Simulation summary

| Compound | Space group | Case | Method | V/N [A^3/atom] | experiment |
|---|---|---|---|---|---|
| tetragonal YLuV2Se8 | I-4, tetragonal | ε_biax = +1.5% in the (001) plane | DFT (PBEsol) | 24.1 | - |
| tetragonal Ga4NAs2Sb | I-42m, tetragonal | - | MACE-MPA-0 (machine-learned potential) | 21.3 | - |
| orthorhombic Rh3Pd3Zn3In2Ga | Cmm2, orthorhombic | - | PET-OMat-S (machine-learned potential) | 15.3 | - |
| tetragonal magnesium sulfate (MgSO4) | I-4, tetragonal | +1% [001] uniaxial strain | r2SCAN meta-GGA | 17.0 | unstrained MgSO4 (Pnma): volume = 11.35 Å³/atom (diffraction) |
| Ga2AlP2As | P3m1 | +1.2% biaxial strain in the (0001) plane | PET-MAD-S 1.6 (machine-learned potential) | 21.5 | - |
| wurtzite cadmium selenide | - | pressure: 4 GPa | Stillinger-Weber (force field) | 25.9 | CdSe (P63mc) at ambient pressure: volume = 28.05 Å³/atom (diffraction) |
| monoclinic ordered LiSn0.5Ge0.5S2 | Cm, monoclinic | - | BEEF-vdW | 22.1 | - |
| orthorhombic ordered Sc0.625Ga0.375N | Pmmm, orthorhombic | - | DFT (PBEsol) | 10.6 | - |